First-principles data

Q: What does HSE06+D3(BJ) give for InSbSeTe₂ (C2/m) (+2% strain applied along the [010] axis)?
A: The cell volume per atom is 28.5 Å³ per atom.

Q: What does HSE06 give for Mo₃W₂ (R3̄m)?
A: The formation energy is 0.00 eV per atom.

Task: estimate the MS2 result for Ga₂Ir (Immm).
Answer: average DOS within approximately ±0.4 eV of the Fermi level 0.412 states/eV per atom

Q: What does LDA give for SnLa₂CaO₆ (R3)?
A: The effective mass of electrons is 0.58 m0.

Q: What does HISS give for α-cristobalite germanium oxide (+0.75% strain applied along the [100] axis)?
A: The cell volume per atom is 15.8 Å³ per atom.
In experiments on unstrained GeO2 (P42/mnm), the volume is 9.26 Å³/atom (diffraction).

Q: What does r2SCAN give for Ti3VC2Si2 (P3m1)?
A: The formation energy is -0.82 eV per atom.

Task: estimate the HSE06 result for Al₃GaN₄ (P4̄m2) (biaxially strained by -1.2% in the (001) plane).
Answer: calculated direct band gap 4.657 eV
When Al3GaN4 (alloy, P63mc) is measured, the band gap is 5.2 eV (film, doped, 295 K, photoluminescence).

Q: What does PBEsol give for Cu₄Mo (I4/m)?
A: The calculated bandgap energy is 0.00 eV.

Task: estimate the HSE06 result for SnMgPb₃S₅ (R3m).
Answer: cell volume per atom 24.3 Å³ per atom

Task: estimate the HISS result for Ga₄InAs₂Sb₃ (Imm2).
Answer: calculated bandgap energy 0.84 eV

Task: estimate the BEEF-vdW result for AlGa₇S₈ (P3m1).
Answer: cell volume per atom 23.6 Å³ per atom

Q: What does HSE06 give for Al₂S₂Te (I4₁md)?
A: The formation energy is -1.00 eV per atom.

Task: estimate the evGW0@r2SCAN result for beta-germanium(IV) nitride (P6₃/m) (biaxially strained by -1% in the (101̄0) plane).
Answer: calculated bandgap energy 4.35 eV

Task: estimate the HSE06 result for AlSc₂Si₂ (P4/mbm).
Answer: calculated bandgap energy 0.00 eV

Q: What does r2SCAN give for NbCr (Pm3̄m) (fixed TiNb cell)?
A: The average DOS within approximately ±0.2 eV of the Fermi level is 1.137 states/eV per atom, the mean Fermi speed is 3.944 10⁵ m/s, the electron spin polarization in an energy window around E_F is -78.96 % and the maximum spin magnetic moment on a single atom is 1.968 Bohr magnetons.

Task: estimate the HSE06 result for iron trialuminide (FeAl₃) (P4₂/mnm) (fixed FeIn₃ cell).
Answer: calculated bandgap energy 0.84 eV